Formula  Space group  Case  Theory  Result  lab value
In2AlP3  P-3m1, no. 164  -3% biaxial strain in the (0001) plane  r2SCAN+rVV10  average volume per atom 18.4 Å³ per atom  -
Sc2AlN3  Cmcm, no. 63  -  DFT (r2SCAN)  lowest Γ-point phonon frequency excluding acoustic modes (imaginary reported as negative) -61.23 cm⁻¹  -
Cu3AsS4  P-43m, no. 215  +2% biaxial strain in the (111) plane  hybrid DFT (HSE06)  average volume per atom 18.9 Å³ per atom  unstrained Cu3AsS4 (Pmn21): volume = 18.37 Å³/atom (diffraction)
Rb2NaTcO4  I-4, no. 82  -  DFT (r2SCAN)  lowest Γ-point phonon frequency excluding acoustic modes (imaginary reported as negative) 65.47 cm⁻¹  -